First-principles data

Formula	Symmetry	System	experiment	Functional	Remark	Result
hexagonal NiS	-	-	-	AM05	-	net magnetization 0.00 μB per atom
orthorhombic Ba₃Dy₂P₄S₁₆	No. 60	at the r²SCAN equilibrium geometry	-	r2SCANh	4f levels left out	calculated minimum vertical gap between the valence and conduction bands 3.38 eV
rock-salt CaO	-	-	C44 = 80.32 GPa (rock salt, 298 K, sound velocities)	PBE	-	second-order elastic constant C33 201 GPa; second-order elastic constant C44 75.7 GPa; second-order elastic constant C66 75.7 GPa
tetragonal Re₂Al intermetallic	No. 139	-	-	MACE-MPA-0 (a learned potential that was trained on PBE), at its own relaxed structure and not DFT's	-	atomic volume 14.3 Å^3/atom
chalcopyrite CuInS2	I-42d	-	formation enthalpy = -222 kJ/mol (give or take 0.034, from 902 to 1,110 K, by Knudsen-cell mass spectrometry)	MS2	-	formation enthalpy -0.44 eV atom⁻¹
Td-WTe₂	-	-	-	r2SCAN0	-	m_spin(W) 0.00 Bohr magnetons
GdVO4	I41/amd	-	bulk modulus = 114.6 GPa (powder, ultrasonic measurements)	optB86b-vdW	-	B_0 129 GPa
orthorhombic NaGe₃P₃	No. 26	-	a = 3.628, b = 8.407, c = 10.332 Å (93 K, diffraction, on the paper's own axes)	r2SCANh	-	lattice parameter a 3.620 Å; b 8.413 Å; unit-cell edge length c 10.422 Å
C14 YOs₂	No. 194	-	a = 5.307, c = 8.786 Å (MgZn2 type (C14))	r2SCAN	-	lattice parameter a 5.276 Å
vacancy-ordered double perovskite Cs2SnBr6	Fm-3m	-	-	vdW-DF-cx	-	atomic volume 34.9 Å^3/atom
antifluorite Mg₂Si	-	-	zone-centre LO phonon = 350 cm⁻¹ (300 K, free-carrier Drude term subtracted, dispersive Fourier reflection spectroscopy)	HSEsol	-	highest zone-center phonon frequency with LO-TO splitting 358 cm⁻¹; zone-centre longitudinal optic mode frequency 358 cm⁻¹
AlB2-type ZrB2	P6/mmm	-	bulk modulus = 218 GPa	r2SCAN	-	B_0 243 GPa